Computed values

trigonal In₂Au₂Sb in P3̄m1, No. 164, +2% equibiaxial strain in (0001) by vdW-DF3-opt1 -> atomic volume 24.1 A^3/atom
Pb5S2SeTe2 in I4mm, at 2 GPa by PET-OMat-S (machine-learned potential) -> atomic volume 30.1 A^3/atom
ZrNbMn2Ge2 in P4mm by PET-OMat-S (machine-learned potential) -> atomic volume 15.8 A^3/atom
monoclinic GaAl₃BP₅ in Cm, No. 8, uniaxially strained by +2% along [001] by DFT-PBEsol -> atomic volume 18.5 A^3/atom
rhombohedral ordered Sc₂Se₁.₅Te₁.₅ in R3̄m, No. 166, +0.75% equibiaxial strain in (0001) by HSE06+D3 -> atomic volume 27.6 A^3/atom
orthorhombic Cu₅Ag₆Co in Immm, No. 71 by PET-OMat-S (machine-learned potential) -> atomic volume 14.8 A^3/atom
monoclinic Sb₂RuTiO₆ in C2/m, No. 12 by DFT-r2SCAN -> atomic volume 12.8 A^3/atom
cubic AlNi₄Nb in F4̄3m, No. 216 by DFT-PBEsol -> atomic volume 12.1 A^3/atom
hexagonal aluminum diboride (AlB₂) in P6/mmm, No. 191, uniaxially strained by -2% along [11̄00] by MS1 -> atomic volume 8.5 A^3/atom
trigonal RhV₂S₄Se₂ in P3m1, No. 156 by r2SCAN+rVV10 -> atomic volume 19.0 A^3/atom
Ba3Mg6Pt3Ag2Au in Fmm2, +3% biaxial strain in the (010) plane by DFT-PBEsol -> atomic volume 24.4 A^3/atom
Se in Cmme, at 6 GPa by r2SCAN+D3(BJ) -> atomic volume 21.6 A^3/atom; vs measured: Se (P21/c) at ambient pressure: volume = 29.25 Å³/atom (150 K, diffraction)
tetragonal MgBa₂S₂Br₂ in I4/mmm, No. 139, +1.2% equibiaxial strain in (001) by r2SCAN+D4 -> atomic volume 29.5 A^3/atom
trigonal AlSiSb in P3̄m1, No. 164 by BLYP -> atomic volume 28.5 A^3/atom
tetragonal Cu₂Co₂Ti₃ in I4/mmm, No. 139, external pressure of 3 GPa by MACE-MPA-0 (machine-learned potential) -> atomic volume 13.5 A^3/atom
Ag5SnSb in P4/mmm by optPBE-vdW -> atomic volume 21.8 A^3/atom